Calculated properties

CuNpCsS3 (space group Cmcm), uniaxial [010] strain of +3% / CHGNet 0.3.0 (machine-learned potential) / volume: 26.6 Å³/atom; vs observed: unstrained CuNpCsS3 (Cmcm): volume 25.55 Å³/atom (100 K, diffraction)
VNi2Al (space group P4/mmm), -2% biaxial strain in the (001) plane / HISS / volume: 11.4 Å³/atom
W5Nb3 (space group Im-3m) / PET-OMat-S (machine-learned potential) / volume: 16.9 Å³/atom
Ru5Nb2Ta2 (space group Immm) / GGA-PBEsol / volume: 15.3 Å³/atom
V5Ga4 (space group I4/mmm), +1.5% biaxial strain in the (001) plane / r²SCAN / volume: 14.2 Å³/atom
W2CrTaC3 (space group R3m), at 9 GPa / r²SCAN / volume: 10.7 Å³/atom
C10H4Br4N2 (space group Cc), at 2 GPa / PET-MAD-S 1.6+D3(BJ) (machine-learned potential) / volume: 13.4 Å³/atom; vs observed: C10H4Br4N2 (Cc) at ambient pressure: volume 15.21 Å³/atom (110 K, diffraction)
C28H14O6 (space group P21/c) / rVV10 / volume: 9.7 Å³/atom; vs observed: volume 10.24 Å³/atom (diffraction)